Calculated properties

crystal & space group & case & lab value & method & remark & result \\
\hline
ilmenite-type zinc metastannate & - & (0001) biaxial strain, ε$_∥$ = +3%, ε$_⊥$ = 0 & unstrained ZnSnO3 (R-3): band gap = 3.7 eV (powder, optical absorption) & GGA-PBEsol & - & calculated band gap 1.1 eV \\
InGa$_6$P$_7$ & R3m & at 6 gigapascals & - & GGA-PBEsol & - & lowest optical phonon at the zone centre (negative if imaginary) 37.48 cm⁻¹ \\
cubic PTO & Pm-3m & - & - & PET-MAD-S 1.6 (machine-learned potential) & - & lowest optical phonon at the zone centre (negative if imaginary) -168.3 cm⁻¹ \\
ZnBiTe & Pmn2$_1$ & - & - & LDA & - & volume 26 Å³/atom \\
ordered ZrSi$_{0.75}$Ge$_{1.25}$ & Cm & - & - & BEEF-vdW & - & volume 18 Å³/atom \\
ZrTi$_2$O$_6$ & Cm & at 2.5 gigapascals & - & GGA-PBEsol & without LO-TO splitting & top optical phonon 802 cm-1 \\
PdPt$_7$Ge$_2$ & Cm & - & - & r²SCAN & - & density of states within about 0.4 eV of the Fermi level 0.520 states/eV per atom; highest zone-centre vibration of the computed cell 257.8 cm⁻¹; energy of mixing from Pd4Ge and Pt4Ge in the Cmmm structure -6.466 meV/atom \\
ordered Cd$_{0.125}$Zn$_{0.875}$Te & P3m1 & - & - & HSE & - & calculated smallest direct gap 1.915 eV \\
In$_2$CO & I-42d & - & - & GGA-PBEsol & - & density of states within about 0.2 eV of the Fermi level 0.122 states/eV per atom; shear modulus (Hill average) 40.28 GPa; Young's modulus (Hill average) 108.1 GPa; elastic constant C11 131.6 GPa; elastic constant C12 102.8 GPa; elastic constant C13 97.70 GPa \\
Li2HfZn3 & P4/mmm & - & - & r²SCAN & - & density of states within about 0.2 eV of the Fermi level 0.475 states/eV per atom \\
AgHg2InS4 & I-42m & - & - & r²SCAN & - & energy of formation -0.4 eV/atom \\
Sn2Ge5Pb & R3m & - & - & PET-MAD-S 1.6 (machine-learned potential) & - & lowest optical phonon at the zone centre (negative if imaginary) 28.33 cm⁻¹ \\
FrKI$_2$ & R-3m & (0001) plane strained biaxially by +1.5% & - & PET-MAD-S 1.6 (machine-learned potential) & - & energy relative to the unstrained cell 0.894 meV/atom; mean in-plane stress, positive in tension 0.173 GPa \\
Ba$_2$N$_2$H & C2/c & (001) plane strained biaxially by +2% & - & GGA-PBEsol & - & volume 20 Å³/atom \\
beta-dichromium nitride & P-31m & - & - & r²SCAN & - & lowest optical phonon at the zone centre (negative if imaginary) 166.4 cm⁻¹ \\
B$_3$P$_2$N & Cmcm & - & - & r²SCAN+rVV10 & - & volume 14 Å³/atom \\